Calculated properties

| Compound | Symmetry | Method | Remark | Bulk modulus K [GPa] | experiment |
|---|---|---|---|---|---|
| L12 Ag3Au | Pm-3m | WC | - | 131 | - |
| hexagonal NiCo<sub>2</sub>Fe | P-6m2, #187 | EAM (force field) | - | 166 | - |
| InGaSn2O6 | R3 | SevenNet-0 (machine-learned potential) | - | 140 | - |
| tetragonal ordered Sn<sub>0.1</sub>Si<sub>0.4</sub>Ge<sub>0.5</sub> | I-4m2, #119 | PET-OMat-S (machine-learned potential) | - | 65 | - |
| cubic Sn<sub>3</sub>As<sub>4</sub> | P-43m, #215 | PBE | - | 35 | - |
| Ti2NbWCo8 | Pmm2 | SevenNet-l3i5 (machine-learned potential) | - | 206 | - |
| monoclinic In<sub>4</sub>BAlAs<sub>5</sub>P | Cm, #8 | PET-OMat-S (machine-learned potential) | - | 58 | - |
| B2 LiMg | Pm-3m | PET-MAD-S 1.6 (machine-learned potential) | - | 26 | - |
| hexagonal ZrMoN<sub>2</sub> | P-6m2, #187 | PBEsol | - | 304 | - |
| cubic TlZr<sub>3</sub> | Pm-3n, #223 | SevenNet-0 (machine-learned potential) | - | 92 | - |
| tetragonal Al<sub>3</sub>Co | P4<sub>2</sub>/mnm, #136 | SevenNet-l3i5 (machine-learned potential) | - | 115 | - |
| InPO4 | Cmmm | MACE-MPA-0 (machine-learned potential) | - | 193 | InPO4 (Cmcm): bulk modulus 97 GPa (powder, synchrotron XRD in a diamond anvil cell) |
| orthorhombic Al<sub>3</sub>AsSb<sub>2</sub> | Imm2, #44 | PET-MAD-S 1.6 (machine-learned potential) | - | 55 | - |
| Sn2ZnSeTe2 | P-3m1 | PET-OMAD-S (machine-learned potential) | - | 52 | - |
| rock-salt GeSe | Fm-3m, #225 | PBEsol | - | 68 | GeSe (Pnma): bulk modulus 37.9 GPa |
| hexagonal CdSe | P6<sub>3</sub>/mmc, #194 | LDA | - | 70 | CdSe (P63mc): bulk modulus 53 GPa |
| rhombohedral ordered InP<sub>0.25</sub>As<sub>0.25</sub>Sb<sub>0.5</sub> | R3m, #160 | SevenNet-0 (machine-learned potential) | - | 39 | - |
| tetragonal InYN<sub>2</sub> | I4<sub>1</sub>/amd, #141 | SevenNet-l3i5 (machine-learned potential) | - | 144 | - |
| cubic Ni | Fm-3m, #225 | optB86b-vdW | - | 210 | bulk modulus 190.3 GPa (mean of published measurements) |
| orthorhombic Ru<sub>3</sub>CoSi<sub>8</sub> | Cmmm, #65 | MACE-MPA-0 (machine-learned potential) | doubtful: it relaxed to a cell whose proportions differ from the given one's by over 8% | 158 | - |
| HfGeSi4N8 | F-43m | PET-MAD-S 1.6+D3(BJ) (machine-learned potential) | - | 260 | - |
| TiSiC2 | P3m1 | PBEsol | - | 179 | - |
| trigonal Zn<sub>2</sub>HgS<sub>2</sub>Se | P3m1, #156 | LDA | - | 73 | - |
| BaTaO3 | Pm-3m | r2SCAN | - | 196 | - |
| rhombohedral MoTa<sub>3</sub>Se<sub>6</sub> | R3, #146 | PET-OMAD-S (machine-learned potential) | - | 123 | - |
| cubic Zn<sub>3</sub>Au | Pm-3m, #221 | MACE-MPA-0 (machine-learned potential) | - | 92 | - |
| monoclinic Cd<sub>6</sub>Se<sub>5</sub>Te | Cm, #8 | Stillinger-Weber (force field) | - | 51 | - |
| Rh | Fm-3m | rSCAN | - | 283 | bulk modulus 264.78 GPa (298 K) |
| orthorhombic Pd<sub>2</sub>CoTi<sub>3</sub>Ge<sub>3</sub> | Amm2, #38 | PET-OMat-S (machine-learned potential) | - | 150 | - |
| tetragonal GaTlSSe | P4/mmm, #123 | PET-OMat-S (machine-learned potential) | - | 51 | - |
| tetragonal Hf<sub>4</sub>CN<sub>2</sub> | I4/mmm, #139 | PET-MAD-S 1.6 (machine-learned potential) | - | 191 | - |
| Ge3Si5C4 | Pm | MACE-MPA-0 (machine-learned potential) | doubtful: it relaxed to a cell whose proportions differ from the given one's by over 8% | 121 | - |